Computed values

formula & symmetry & system & theory & remark & result & measured \\
\hline
InGa2AlO6 & Cm & - & DFT-PBE & - & calculated minimum direct band gap 1.740 eV & - \\
ScIrPd & Imma & - & MACE-MPA-0 (machine-learned potential) & - & G_Hill 48.59 GPa; Hill-averaged Young's modulus 132.1 GPa; VRH Poisson's ratio 0.359; polycrystalline longitudinal elastic wave velocity vl 4.478 km/s; transverse wave speed cT in a polycrystalline solid 2.099 km/s; Debye temperature ΘD from the average sound velocity 272.3 K & - \\
Y4Cr3O12 & R-3 & - & PBE+U & - & total magnetic moment per atom 0.32 μB/atom & - \\
CsSnClI2 & Pmmm & - & DFT-PBEsol & - & calculated energy band gap 1.64 eV & - \\
CdPbS2 & P4/mmm & at 4 GPa & DFT-PBE & - & ΔV/V -5.886 % & - \\
Mo2S3Te & P-3m1 & - & PBE+D3(BJ) & - & volume per atom 18.9 Å³/atom & - \\
PdSeS & Pca2_1 & - & rVV10 & - & lowest zone-centre optic mode frequency (negative when imaginary) 27.13 1/cm & - \\
Li4Au2GaPb & R3m & -2% biaxial strain in the (10-10) plane & MACE-MPA-0 (machine-learned potential) & - & E_strain 3.200 meV per atom; ⟨σ∥⟩ (tension positive) -1.544 GPa & - \\
PbNbVO6 & R3 & - & DFT (r2SCAN) & - & max. atomic spin moment ms 0.000 Bohr magnetons & - \\
TlGaTe2 & P4/mmm & - & MACE-MPA-0 (machine-learned potential) & - & G_Hill 5.62 GPa; Hill-averaged Young's modulus 15.89 GPa; frequency of the highest optical mode at Γ in the computed cell 81.95 1/cm & - \\
Cu3In2AlO6 & C2/m & +2% biaxial strain in the (001) plane & DFT-PBEsol & - & maximum distance from Al to its first-shell neighbors 2.034 Å; strain component in the direction normal to (001) -1.889 % & - \\
Sn2GeSiO8 & P2/m & +1.5% biaxial strain in the (001) plane & DFT-PBE & - & unit-cell edge length a 4.661 Å; cell parameter along the b axis 3.076 Å; cell length c 9.049 Å; density ρ 5.968 g/cc; mean nearest-neighbor separation 1.908 Å; shortest bond length from Si to its first coordination sphere 1.766 Å & - \\
Zr2Co3Pd3 & P6_3/mmc & - & DFT-PBE & - & total magnetic moment per atom 0.31 μB/atom & - \\
WTiV2S8 & C2/m & - & DFT-PBE & - & calculated energy band gap 0.00 eV & - \\
Na2TaNbO6 & R3 & - & DFT-PBEsol & - & calculated energy band gap 2.66 eV & - \\
iron(II) selenide (FeSe) & P6_3/mmc & - & DFT (LDA) & - & total magnetic moment per atom 0.92 μB/atom & - \\
Ti3Se4 & C2/m & - & vdW-DF-cx & doubtful: it includes the strain energy of another functional's geometry & ΔEf -1.23 eV/atom & - \\
Sc2InN3 & I4/mmm & -2.25% uniaxial strain along [001] & DFT-PBE & - & volume per atom 12.0 Å³/atom & - \\
CoMn & Pm-3m & - & RPBE & - & volume per atom 11.9 Å³/atom & - \\
NiAgIn & P3m1 & - & revPBE & - & volume per atom 17.4 Å³/atom & - \\
Nb5N6 & P6_3/mcm & -1% biaxial strain in the (11-20) plane & DFT-PBEsol & - & E_strain 4.229 meV per atom; ⟨σ∥⟩ (tension positive) -6.064 GPa & - \\
PdAuAgIn & F-43m & +1.5% biaxial strain in the (111) plane & DFT (LDA) & - & N(E) within ~0.2 eV of EF 0.320 states/eV per atom; average vF 11.57 10⁵ m/s; E_strain 6.510 meV per atom; ⟨σ∥⟩ (tension positive) 4.032 GPa & - \\
ScB7P8 & P-6m2 & - & PBE+D3(BJ) & - & volume per atom 15.8 Å³/atom & - \\
W2MoS6O3 & Cmmm & - & DFT-PBEsol & - & unit-cell edge length a 9.109 Å; cell parameter along the b axis 15.78 Å; cell length c 3.771 Å; density ρ 4.314 g/cc; mean nearest-neighbor separation 2.113 Å; shortest bond length from O to its first coordination sphere 1.885 Å & - \\
WNiCuAl & P4mm & - & EAM (force field) & doubtful: it relaxed to a cell whose proportions differ from the given one's by over 8% & elastic stiffness c44 75.39 GPa; VRH Poisson's ratio 0.337; polycrystalline longitudinal elastic wave velocity vl 4.437 km/s; transverse wave speed cT in a polycrystalline solid 2.198 km/s; Debye temperature ΘD from the average sound velocity 305.1 K & - \\
niobium nitride (NbN) & P6_3mc & - & DFT-PBEsol & - & volume per atom 12.9 Å³/atom & NbN (Fm-3m): volume = 10.52 Å³/atom (diffraction) \\
indium suboxide (In2O) & Pn-3m & - & MACE-MPA-0 (machine-learned potential) & - & volume per atom 22.2 Å³/atom & - \\
Ga7P4As3 & R3 & - & PET-MAD-S 1.6 (machine-learned potential) & - & ΔEf -0.48 eV/atom & - \\
ordered Si0.5Sn0.5 & Fm-3m & - & DFT-PBEsol & - & N(E) within ~0.2 eV of EF 0.524 states/eV per atom; average vF 13.04 10⁵ m/s & - \\
Al3N2P & P3m1 & - & RPBE & - & N(E) within ~0.2 eV of EF 0.108 states/eV per atom & - \\
Ba2Ag2CSe & P-6m2 & at 1 GPa & TPSS & doubtful & N(E) within ~0.2 eV of EF 0.087 states/eV per atom & - \\
Si8C3Ge5 & Cm & -1.2% biaxial strain in the (001) plane & PET-OMat-S (machine-learned potential) & - & E_strain 2.759 meV per atom; ⟨σ∥⟩ (tension positive) -0.781 GPa & - \\